First-principles data

At the MACE-MPA-0 (machine-learned potential) level, CoPtSi2 [Pmc21] (+0.75% biaxial strain in the (001) plane) shows a V/N of 13.6 Å³ per atom.

At the DFT-LDA level, rhombohedral ordered ZnS₀.₂Se₀.₈ [R3m] shows a ΔHf of -0.73 eV atom⁻¹.

At the DFT (PBEsol) level, cubic Ni₂HgGe [Fm3̄m] (remark: doubtful: the cell is unstable against strain in DFT) shows an elastic modulus C11 of 169.7 GPa, an elastic modulus C12 of 141.7 GPa and an elastic modulus C44 of -32.55 GPa.

According to WC, α-cristobalite silicon dioxide [P4₁2₁2] has a structural energy difference relative to the P1 form of -44.54 meV/atom.

In the lab, Re (P63/mmc) at ambient pressure shows a band gap of 0 eV (a metal, no gap). At the DFT (PBE) level, hcp Re [P63/mmc] (at 10 GPa) shows a calculated band gap Eg of 0.00 eV.

According to DFT (PBE), orthorhombic HfVSi₂ [Pmmm] has a ΔHf of -0.31 eV atom⁻¹.

In the lab, unstrained Al2O3 (corundum, R-3c) shows a static permittivity of 10 (microwave ceramic). At the DFT (PBE) level, alpha-Al2O3 [R-3c] (-1.2% biaxial strain in the (0001) plane) shows a total (electronic + ionic) dielectric constant of 10.3.

In experiments on PbTe (Fm-3m), the smallest direct gap is 0.32 eV (rocksalt, 300 K). At the HSE06 hybrid DFT level, B1 lead(II) telluride shows a calculated minimum direct band gap of 1.079 eV.

In experiments on Ni0.75Pd0.25 (alloy, Fm-3m) at ambient pressure, the saturation moment per atom is 0.59 μB. According to DFT-LDA, cubic Ni₃Pd [Fm3̄m] (at 5 GPa) has a net magnetic moment μ of 0.41 μB/atom.

As measured, HfO2 (monoclinic, P21/c) has a smallest direct gap of 5.61 eV (powder, 300 K, diffuse reflectance). According to GW (G0W0 from PBE), rutile hafnium dioxide [P4₂/mnm] has a calculated minimum direct band gap of 5.489 eV.

According to DFT-LDA, trigonal TiMoS₃Se [P3m1] (cell parameters taken from WMoS₃Se) has a density of states N(E) averaged over approximately EF ± 0.2 eV of 0.230 states/eV per atom.

At the DFT (PBEsol) level, CoZnTe2 [R3m] (+3% uniaxial strain along [1-100]) shows a V/N of 25.3 Å³ per atom.

At the rigid-ion Morse (force field) level, BaSrZr2O6 [P4/mmm] shows a structural energy difference relative to the Pmm2 form of 0.00 meV/atom.

At the DFT (PBE) level, TaNb2C3 [Amm2] (on the lattice of TaNb2N3) shows an average distance from each atom to its closest neighbor of 2.232 Å and an average C-site bond length (6 nearest neighbors) of 2.236 Å.

According to r2SCAN meta-GGA, BaSrNi3F10 [C2/m] has a net magnetic moment μ of 0.00 μB/atom.

At the DFT-LDA level, Pb2ZrTiO6 [Amm2] (+2% uniaxial strain along [100]) shows a calculated minimum direct band gap of 2.166 eV.